DFT results

Within rev-vdW-DF2, V4FeMo3 (Fmmm, no. 69) is found to have a theoretical E_g of 0.00 eV.

Within GGA-PBEsol, Zr4PtCu (Cmmm, no. 65) (remark: without LO-TO splitting) is found to have a highest Γ-point phonon frequency of 219 cm^-1.

CdSiP2 (cadmium silicon phosphide) (I-42d, no. 122) (+0.5% uniaxial strain along [100]) was studied in GGA-PBEsol (remark: without LO-TO splitting), where its highest Γ-point phonon frequency equals 475 cm^-1.

CdIn2SnO6 (R-3, no. 148) was studied in r²SCAN, where its electron band mass equals 0.20 m_0.

Within rVV10, Hf3Te2 (I4/mmm, no. 139) (remark: without LO-TO splitting) is found to have a highest Γ-point phonon frequency of 163 cm^-1.

AlIn3P3Sb (Pm, no. 6) (+2.4% uniaxial strain along [100], other dimensions held) was studied in PET-MAD-S 1.6 (machine-learned potential) (remark: without LO-TO splitting), where its highest Γ-point phonon frequency equals 399 cm^-1.

Within HSE, Fr2CuAgO4 (Amm2, no. 38) (+3% uniaxial strain along [100]) is found to have an a-axis length of 5.874 Å, a c lattice constant of 12.40 Å, a ρ_calc of 5.673 g cm⁻³, a mean nearest-neighbor separation of 2.152 Å, a shortest bond length from O to its first coordination sphere of 1.836 Å and a longest O–neighbour distance in the first coordination sphere of 2.002 Å.

Within MS0, Ba2Sr3Pd (Immm, no. 71) (-1.6% biaxial strain in the (001) plane) is found to have a volume per atom of 50.8 Å³/atom.

Sc3Ru2Ni (P4/mmm, no. 123) was studied in r2SCAN+rVV10, where its formation energy per atom equals -0.60 eV atom⁻¹.

wurtzite CdO (P63mc) was studied in HISS, where its theoretical E_g equals 1.88 eV. Experiment gives CdO (rocksalt, Fm-3m) a band gap of 0.84 eV (300 K, indirect).

Cu2Zn3 (P-3m1, no. 164) was studied in r²SCAN, where its volume per atom equals 14.1 Å³/atom.

AlVO4 (aluminum vanadate) (Cmcm, no. 63) was studied in r2SCAN+D3(BJ)-ATM, where its average ε_∞ equals 3.864 and its mean long-wavelength refractive index equals 1.966.

α-platinum dioxide (P-3m1, no. 164) was studied in DD-r2SCANH, where its theoretical E_g equals 2.59 eV. As measured, PtO2 (P-3m1) has a band gap of 1.8 eV (nanostructure, quoted from Jin et al.).

NiGa2S4 (nickel gallium sulfide) (C2/m, no. 12) (-4.5% uniaxial strain along [010]) was studied in r2SCAN+rVV10, where its net magnetization equals 0.00 μB/atom.

MgTe (magnesium telluride) (R-3m, no. 166) (+1% biaxial strain in the (0001) plane, other dimensions held) was studied in r2SCAN+D3(BJ), where its frequency of the lowest Γ-point optical mode (negative values denote imaginary frequencies) equals 62.76 cm^-1.

Within vdW-DF-cx, Ba2Mn2Ni2SbAs3 (C2, no. 5) is found to have a net magnetization of 0.59 μB/atom.

ZrPt2S2Se4 (C2/m, no. 12) was studied in BEEF-vdW (remark: doubtful: it includes the strain energy of another functional's geometry), where its formation energy per atom equals -0.61 eV atom⁻¹.

Within r²SCAN, fluorite-type LuH2 (Fm-3m) is found to have a volume per atom of 10.4 Å³/atom. As measured, it has a volume of 10.62 Å³/atom (diffraction).

ordered Sr1.5Ca0.5Mg (P4/mmm, no. 123) was studied in GGA-PBEsol, where its intrinsic resistivity at 300 K equals 32.9 μΩ·cm.

Within HSE, MgHf2Ti (P4/mmm, no. 123) is found to have a volume per atom of 21.3 Å³/atom.

Mg2BeCdS4 (R3m, no. 160) was studied in PET-OMat-S (machine-learned potential), where its volume per atom equals 21.6 Å³/atom.

CsLiZnTe2 (P3m1, no. 156) was studied in optB86b-vdW, where its formation energy per atom equals -0.84 eV atom⁻¹.

YTiAg4 (Cmmm) was studied in HSE12s (remark: doubtful: the cells may be in different spin or electronic states, so their differences needn't come from the stated change), where its net magnetization equals 0.20 μB/atom.

TiBiS2 (P-6m2, no. 187) (+3.6% shear strain between [11-20] and [0001]) was studied in PET-OMat-S (machine-learned potential), where its frequency of the lowest Γ-point optical mode (negative values denote imaginary frequencies) equals 45.80 cm^-1.